Computed values

orthorhombic bismuth antimonate (BiSbO₄) (Cmmm, orthorhombic)
functional: SG4
average volume per atom: 14.3 Å3/atom
measured: BiSbO4 (C2/c): volume = 12.86 Å³/atom (293 K, diffraction)

cubic BaIn₃ (Pm3̄m, cubic)
functional: WC
average volume per atom: 30.2 Å3/atom

hexagonal ClHg₂N (P6₃/mmc, hexagonal)
functional: DFT-r2SCAN
average volume per atom: 26.5 Å3/atom

monoclinic As₅Hf₂PY₄ (Cm, monoclinic), under uniaxial strain of +1.2% in the [010] direction
functional: DFT-r2SCAN
average volume per atom: 22.5 Å3/atom

hexagonal Mo₂Se₈TaW (P6̄m2, hexagonal)
functional: rev-vdW-DF2
average volume per atom: 20.9 Å3/atom

Y2Zr2Rh3 (R-3m)
functional: DFT-r2SCAN
average volume per atom: 21.3 Å3/atom

orthorhombic AuPd₄ (Immm, orthorhombic)
functional: PET-OMat-S (machine-learned potential)
average volume per atom: 15.8 Å3/atom

hexagonal Cd₃Ga₃Ge₂Pt (P6̄2m, hexagonal), under 9 GPa pressure
functional: CHGNet 0.3.0 (machine-learned potential)
average volume per atom: 17.9 Å3/atom